DFT results

According to SevenNet-l3i5 (machine-learned potential), PtIrCe [Imma] has a formation energy per atom of -0.9 eV/atom.
According to rVV10, MoN2F4 [P-1] (-1.6% [100] uniaxial strain) has a magnetization M of 0.3 μB/atom.
According to DFT-PBEsol, Ca4PBiCl2 [P2/m] has an average electron effective mass of 0.30 m_e.
According to HSEsol, SnSr4Si2GeO12 [P1] (remark: doubtful: it includes the strain energy of another functional's geometry) has a ΔH_mix relative to Sr2SiGeO6 (P21) and Sr2SnSiO6 (P21) of 3.067 meV per atom.
At the DFT-HSE06 level, PtRh2LaB [P4/mmm] shows a lowest ω_opt(Γ) (< 0 if imaginary) of 76.90 cm-1.
According to r2SCAN+SOC, ZnAu3La4 [P4/mmm] (P = 8 GPa) has a calculated band gap of 0.0 eV.
At the DFT-HSE06 level, CdAu2I4 [P-42m] (in the unit cell of Ag2CdI4) shows a calculated direct gap E_g,dir of 1.863 eV.
According to r2SCAN+rVV10, CsAuTe [Cmcm] has a cell volume per atom of 41 Å^3/atom. Experiment gives CsAuTe (Pmma) a volume of 39.55 Å³/atom (diffraction).
According to PBEsol+SOC, SbOBr [P4/nmm] has a calculated band gap of 1.4 eV.
At the DFT-r2SCAN level, Hg2Cd3S3Se2 [R3m] (remark: doubtful) shows a directionally averaged lattice thermal conductivity κ_L at 300 K of 1.237 W/m-K, a κ_L along the c axis at 300 K of 0.621 W/m-K and an average κ_L at 300 K (isotopically pure) of 1.252 W/m-K.
According to DFT-PBEsol, RuNb2 [P-3m1] (P = 8 GPa) has a cell volume per atom of 16 Å^3/atom.
At the DFT-PBEsol level, Ru3Ti [Pm-3m] shows a D(E) averaged from about 0.2 eV below to about 0.2 eV above E_F of 1.166 states/eV per atom and an average band velocity magnitude at E_F of 4.336 10⁵ m/s.